Computed values

monoclinic ordered NaCl0.6Br0.4(001) slab in C2/m, 12.8 Å film by HSE06@PBE => computed VBM–CBM gap 5.7 eV
Sc6Se3Te4S2, sheet by HSE03 => computed VBM–CBM gap 1.5 eV
Ag2Li, (001) surface slab, about 14 Å thick ({0001} on the underlying hexagonal axes) by PBE+D3(BJ) => computed VBM–CBM gap 0.0 eV
ScSbSTe2, two-dimensional (2D) nanosheet by HSE06 => computed VBM–CBM gap 1.1 eV
chalcopyrite InLiTe2 in I-42d by HSE06 => computed VBM–CBM gap 2.3 eV [experimental value: band gap 1.5 eV (tetragonal, direct)]
AlInO3 in R3c by HSE06@PBE => computed VBM–CBM gap 3.8 eV
rhombohedral SnMgSSe(11-20) slab in R3m, 7.8 Å film by vdW-DF2 => computed VBM–CBM gap 1.4 eV
AlB2N3 in I-4m2, (100) surface, 5.4 Å film by PW91 => computed VBM–CBM gap 2.0 eV
2H-NbLiS2(11-20) slab, 6.7 Å film by PBEsol (remark: doubtful: the gap is so narrow that the bands may be crossed or inverted) => computed VBM–CBM gap 0.1 eV
1T-TaS2, two-dimensional (2D) nanosheet, 5 layers by LDA (VWN) => computed VBM–CBM gap 0.0 eV
monoclinic In2Ni3Sb2(010) slab in Cm, 4.1 Å film by PBE => computed VBM–CBM gap 0.0 eV
Mg3Cd4Hg2Zn3S12 in P31m by HSE06@PBE => computed VBM–CBM gap 2.3 eV
monoclinic ordered Hf0.5Ti0.5O2(010) slab in Pc, 14.2 Å film by HSE06 => computed VBM–CBM gap 4.3 eV [experimental value: Hf0.5Ti0.5O2 (orthorhombic, Pbcn): optical gap 3.42 eV (nanostructure, nanocrystalline sputtered film, allowed indirect transition, optical transmission)]
Li2NbBiO6 in R-3, (11-20) surface, 10.4 Å film by HSE06@PBE => computed VBM–CBM gap 2.4 eV
hexagonal ZrSiC2(11-20) slab in P63mc, 8.2 Å film by PBE0@PBE => computed VBM–CBM gap 2.3 eV
orthorhombic LiNa5C6(010) slab in Imm2, 6.1 Å film by HSE06@PBE => computed VBM–CBM gap 4.6 eV
rhombohedral ordered AlP0.8As0.2(11-20) slab in R3m, 7.8 Å film by revPBE+D3 => computed VBM–CBM gap 1.3 eV
Cd3HgS4 in Pm by PBE+D3 => computed VBM–CBM gap 0.6 eV
monoclinic GeBiSbTe4 in Pm by HSE06@PBE (remark: doubtful: the step to a band edge, which was taken from another method's bands, may not hold here) => computed VBM–CBM gap 0.4 eV [experimental value: GeBiSbTe4 (trigonal, R-3m): band gap 0.2 eV]
Ta3N5, (001) film, about 10 Å thick, with V for the outermost Ta by PBEsol => computed VBM–CBM gap 0.9 eV
Ca3GeO in Imma by PBEsol (remark: doubtful: the gap is so narrow that the bands may be crossed or inverted) => computed VBM–CBM gap 0.0 eV [experimental value: band gap 0.8 eV (powder, diffuse reflectance)]
rhombohedral Zn3BeS3Se(11-20) slab in R3m, 7.5 Å film by LDA => computed VBM–CBM gap 2.9 eV
w-BN(11-20) slab in P63mc, 11.5 Å film by HSE06@PBE => computed VBM–CBM gap 5.5 eV [experimental value: bulk BN (phase not stated): band gap 5.9 eV (298 K)]
3C-SiC(110) slab in F-43m, 9.3 Å film, hydrogen-capped by HSE06 => computed VBM–CBM gap 3.0 eV [experimental value: bulk SiC (β, sphalerite, F-43m): band gap 2.3 eV (298 K)]
ilmenite-type TiZnO3 in R-3 by HSEsol => computed VBM–CBM gap 4.7 eV [experimental value: band gap 3.1 eV]
CrFe2 in P-3m1 by r²SCAN (remark: doubtful) => computed VBM–CBM gap 0.0 eV
cubic TiSrO3 by GW (G0W0 from PBE) => computed VBM–CBM gap 3.3 eV [experimental value: band gap 3.2 eV (cubic perovskite)]
zincblende ZnS in F-43m by HSE06@PBE => computed VBM–CBM gap 3.1 eV [experimental value: band gap 3.6 eV (sphalerite, at Γ)]
orthorhombic ordered Ge0.5Si0.5O2 in Cmmm by HSE06 => computed VBM–CBM gap 4.6 eV
orthorhombic SnHfO4(010) slab in Cmmm, 10.2 Å film by LDA => computed VBM–CBM gap 1.3 eV
monoclinic BiSbSeTe2 in C2/m, two-dimensional (2D) nanosheet, 2 layers by HSE06@PBE => computed VBM–CBM gap 0.7 eV
tetragonal GaPO4(100) slab in I-4, 7.4 Å film by WC => computed VBM–CBM gap 3.2 eV [experimental value: bulk GaPO4 (P3121): band gap 7.1 eV]